Q: What does PBE0 give for Te_{Cd}× in Cd₃Zn₃TeS₂Se₃ (space group P31m) (36-atom cell) (remark: doubtful)?
A: The calculated largest energy gap near the Fermi level is 1.716 eV.

Q: What does WC give for a vanadium dopant on a titanium site (site 1 of 2) in ordered Hf₀.₂₅Ti₀.₇₅O₂ (space group Cmmm) (1 in 6)?
A: The calculated largest energy gap near the Fermi level is 1.280 eV and the calculated gap between the highest occupied and lowest unoccupied levels is 0.058 eV.

Task: estimate the r2SCAN result for Fᵢ× in half-Heusler titanium cobalt antimonide (24-atom cell).
Answer: calculated largest energy gap near the Fermi level 0.509 eV and calculated gap between the highest occupied and lowest unoccupied levels 0.509 eV

Task: estimate the PBE+D3(BJ) result for S substituting for I (next to 2 Cd) in CdHgI4 (space group P-4m2) (1 in 16) (remark: doubtful: the moment doesn't fit the electron count, so bands are partly filled on this k-mesh).
Answer: calculated largest energy gap near the Fermi level 1.265 eV and calculated gap between the highest occupied and lowest unoccupied levels 0.000 eV

Task: estimate the r2SCAN result for B substituting for Zn (site 3 of 3) in Zn4GeSi3N8 (space group P-4) (1 in 8).
Answer: calculated largest energy gap near the Fermi level 2.688 eV and calculated gap between the highest occupied and lowest unoccupied levels 0.000 eV

Q: What does HSE06@PBE give for Ge_{Si}× (site 4 of 8) in Ge₃Si₄ (space group P1) (28-atom cell)?
A: The calculated largest energy gap near the Fermi level is 1.053 eV and the calculated gap between the highest occupied and lowest unoccupied levels is 1.053 eV.

Task: estimate the HSE06 result for ScTaO4 (space group Pc).
Answer: calculated largest energy gap near the Fermi level 4.512 eV and calculated gap between the highest occupied and lowest unoccupied levels 4.512 eV

Task: estimate the HSE06@PBE result for a neutral H interstitial in GeSiC2 (space group P3m1) (36-atom cell).
Answer: calculated largest energy gap near the Fermi level 2.117 eV, M_tot per cell 1 μB and max. atomic spin moment ms 0.143 μB

Q: What does LAK give for Si_{Al} (site 3 of 3) in ordered Sc₀.₅Al₀.₅N (space group Cm) (1 in 9)?
A: The calculated largest energy gap near the Fermi level is 1.494 eV and the calculated gap between the highest occupied and lowest unoccupied levels is 0.000 eV.

Q: What does PBE+D4 give for Zn_{Mg}× in ordered Mg₀.₂₅Zn₀.₇₅O (space group Pm-3m) (32-atom cell)?
A: The calculated largest energy gap near the Fermi level is 0.972 eV and the calculated gap between the highest occupied and lowest unoccupied levels is 0.972 eV.
In experiments on Mg0.25Zn0.75O (alloy, P63mc), the band gap is 3.83 eV (film, optical absorption).

Q: What does PBE give for Zn_{Cd}× in Mg₂CdZnTe₄ (space group P3m1) (32-atom cell)?
A: The calculated largest energy gap near the Fermi level is 1.164 eV and the calculated gap between the highest occupied and lowest unoccupied levels is 1.164 eV.

Task: estimate the r2SCAN result for lithium fluoride.
Answer: calculated largest energy gap near the Fermi level 10.22 eV and calculated gap between the highest occupied and lowest unoccupied levels 10.22 eV
Experimentally, it has a band gap of 14.0 eV (approximate value).

Task: estimate the r2SCAN+D3(BJ) result for W_{Mo}× (site 1 of 3) in ordered W₀.₂₅Mo₀.₇₅S₂ (space group Pmm2) (24-atom cell).
Answer: calculated largest energy gap near the Fermi level 0.998 eV and calculated gap between the highest occupied and lowest unoccupied levels 0.998 eV

Q: What does PBE give for Sb_{As} in aluminum arsenide (1 in 27)?
A: The calculated largest energy gap near the Fermi level is 1.436 eV and the calculated gap between the highest occupied and lowest unoccupied levels is 1.436 eV.
When undoped AlAs (zinc blende, F-43m) is measured, the band gap is 2.2 eV (300 K).

Task: estimate the HSE06@PBE result for InAlPAs (space group P3m1).
Answer: calculated largest energy gap near the Fermi level 1.401 eV and calculated gap between the highest occupied and lowest unoccupied levels 1.401 eV

Q: What does r2SCAN+rVV10 give for v_{Se}× (site 3 of 6) in Sn₂Ge₂SSe₃ (space group Pm) (32-atom cell)?
A: The calculated largest energy gap near the Fermi level is 0.274 eV and the calculated gap between the highest occupied and lowest unoccupied levels is 0.274 eV.

Task: estimate the PBE result for Sr_{Mg}× in strontium magnesium molybdate (space group I4/m) (40-atom cell).
Answer: calculated largest energy gap near the Fermi level 2.151 eV and calculated gap between the highest occupied and lowest unoccupied levels 2.151 eV
Experimentally, undoped Sr2MgMoO6 (I4/m) has a band gap of 2.7 eV (powder, diffuse reflectance).

Task: estimate the HSE06@PBE result for m-hafnium oxide.
Answer: calculated largest energy gap near the Fermi level 5.841 eV and calculated gap between the highest occupied and lowest unoccupied levels 5.841 eV
As measured, it has a band gap of 5.7 eV (monoclinic).

Task: estimate the r2SCAN result for P_{Si} (site 3 of 3) in barium disilicide (space group Pnma) (1 in 16).
Answer: calculated largest energy gap near the Fermi level 0.847 eV and calculated gap between the highest occupied and lowest unoccupied levels 0.000 eV
Measurements on undoped BaSi2 (Pnma) find a band gap of 1.24 eV (diffuse reflectance).

Q: What does PBE+D3 give for v_{Te}× in rock-salt calcium telluride (space group Fm-3m) (32-atom cell)?
A: The calculated largest energy gap near the Fermi level is 1.353 eV and the calculated gap between the highest occupied and lowest unoccupied levels is 0.456 eV.
Experimentally, undoped CaTe (Fm-3m) has an optical gap of 4.1 eV.

Task: estimate the HSE03 result for Cd3Mg3SSe5 (space group P3m1).
Answer: calculated largest energy gap near the Fermi level 1.876 eV and calculated gap between the highest occupied and lowest unoccupied levels 1.876 eV

Task: estimate the LAK result for Br substituting for O (site 2 of 3) in Pb2ZrTiO6 (space group I4mm) (1 in 18).
Answer: calculated largest energy gap near the Fermi level 2.715 eV and calculated gap between the highest occupied and lowest unoccupied levels 0.000 eV

Task: estimate the PBE result for Se_{Te}× in a sheet of Bi₂Se₂Te (35-atom cell).
Answer: calculated largest energy gap near the Fermi level 0.987 eV and calculated gap between the highest occupied and lowest unoccupied levels 0.987 eV

Q: What does PBEsol give for Ge_{Al} (next to 4 As) in Al₃As₂Sb (space group I-4m2) (1 in 15) (remark: doubtful: the moment doesn't fit the electron count, so bands are partly filled on this k-mesh)?
A: The calculated largest energy gap near the Fermi level is 0.778 eV and the calculated gap between the highest occupied and lowest unoccupied levels is 0.000 eV.

Q: What does LDA give for As_{Se} in tin diselenide (space group I-42d) (1 in 20) (remark: doubtful)?
A: The calculated largest energy gap near the Fermi level is 0.516 eV.
Experimentally, undoped SnSe2 (phase not stated) has a band gap of 1.0 eV (single crystal, indirect).

Q: What does revPBE give for a neutral O vacancy (next to 1 Ga and 2 Sc) in ScGa2AlO6 (space group Cm) (30-atom cell)?
A: The calculated largest energy gap near the Fermi level is 2.607 eV and the calculated gap between the highest occupied and lowest unoccupied levels is 2.607 eV.

Q: What does HSE06 give for v_{Se}× in TiSnS₃Se (space group P3m1) (24-atom cell)?
A: The calculated largest energy gap near the Fermi level is 0.481 eV and the calculated gap between the highest occupied and lowest unoccupied levels is 0.481 eV.

Task: estimate the LDA result for Cl substituting for O (4-fold site) in Na2SiO3 (space group Cmc21) (1 in 18).
Answer: calculated largest energy gap near the Fermi level 3.555 eV and calculated gap between the highest occupied and lowest unoccupied levels 0.000 eV

Task: estimate the WC result for a sheet of ZrSn2S6.
Answer: calculated largest energy gap near the Fermi level 0.925 eV and calculated gap between the highest occupied and lowest unoccupied levels 0.925 eV

Q: What does HSE06@PBE give for v_{C}× (site 3 of 3) in Pb₂Si₃C₅ (space group C2) (30-atom cell)?
A: The calculated largest energy gap near the Fermi level is 0.851 eV and the calculated gap between the highest occupied and lowest unoccupied levels is 0.479 eV.

Task: estimate the HSE06@PBE result for In_{Ga}× (site 1 of 3) in InGa₃SeS₃ (space group P3m1) (32-atom cell).
Answer: calculated largest energy gap near the Fermi level 1.863 eV and calculated gap between the highest occupied and lowest unoccupied levels 1.863 eV

Q: What does TPSS give for Ni_{Co} in H₄CoO₂Cl₂ (space group C2/m) (1 in 4)?
A: The calculated largest energy gap near the Fermi level is 1.182 eV and the calculated gap between the highest occupied and lowest unoccupied levels is 1.182 eV.